First-principles data

compound	symmetry	method	remark	result	lab value
BaCu2(BO3)2	I-42m	r2SCAN+U	-	calculated band gap 2.07 eV	-
Co6 Mn1 Sc4 Si1(01-12) surface	P-3m1	r2SCAN+rVV10	-	work function 3.44 eV	-
Ca1 Fe1 Li1 N2(01-11) surface	P3m1	r²SCAN	may be polar	surface energy 0.87 J/m²	-
manganese mononitride	F-43m	r²SCAN	-	largest atomic moment 2.84 μB; magnetisation 0.00 T; size of the spin polarisation at Fermi level 0.00 %; lead of parallel spins over the best other order -151 meV per magnetic atom	MnN (theta-MnN, tetragonally distorted NaCl type, I4/mmm): ordered moment 3.3 μB (for Mn, 300 K, neutron powder diffraction)